Simulation summary

Task: estimate the GGA-PBEsol result for rhombohedral Pb2HfTiO6 (space group R3m) ((11-20) biaxial strain, ε = +1.5%).
Answer: strain normal to the (11-20) plane -1.123 %

Task: estimate the GGA-PBEsol result for rhombohedral CaMgS2 (space group R-3m).
Answer: shear modulus (Hill average) 43.97 GPa, Young's modulus (Hill average) 108.9 GPa, elastic constant C11 125.1 GPa, elastic constant C12 40.64 GPa and elastic constant C13 42.06 GPa

Task: estimate the rev-vdW-DF2 result for moschelite (HgI) (space group I4/mmm).
Answer: calculated band gap 1.08 eV
When it is measured, the band gap is 2.37 eV (at 300 K, by optical absorption, on a single crystal).

Q: What does PET-MAD-S 1.6 (machine-learned potential) give for HfSi4C5 (space group R3m)?
A: The volume is 11.4 Å³ per atom.

Q: What does GGA-PBEsol give for cubic CoCuCr4O8 (space group F-43m) (lattice fixed to that of CoCuRh4O8)?
A: The mean distance to the nearest neighbour is 1.996 Å and the mean distance from the Cr site to its 6 nearest neighbours is 2.007 Å.

Task: estimate the RPBE result for TaCoMo (space group P3m1) (remark: doubtful: it includes the strain energy of another functional's geometry).
Answer: formation energy 0.16 eV per atom

Q: What does GGA-PBEsol give for 4H-silicon carbide (under uniaxial strain of +1% in the [11-20] direction)?
A: The energy relative to the unstrained cell is 1.295 meV/atom and the uniaxial stress, positive in tension is 4.532 GPa.

Task: estimate the PBE0 result for BaPbSn2O6 (space group P4/mmm) (+1% uniaxial strain along [001]).
Answer: calculated smallest direct gap 4.114 eV

Q: What does GGA-PBEsol give for FeCoPtNi (space group Pmmm) (+1.5% uniaxial strain along [010])?
A: The volume is 12.0 Å³ per atom.

Task: estimate the r²SCAN result for tetragonal ScInAl2N4 (space group I-4) (under uniaxial strain of +1.2% in the [001] direction).
Answer: volume 12.5 Å³ per atom

Task: estimate the optB88-vdW result for 1T-titanium diselenide (remark: without LO-TO splitting).
Answer: highest zone-center phonon frequency 278 cm⁻¹

Q: What does PBE+U give for orthorhombic In3Mn2CoO9 (space group Cmc2_1)?
A: The lattice constant a is 10.31 Å, the lattice constant b is 5.950 Å and the lattice constant c is 11.63 Å.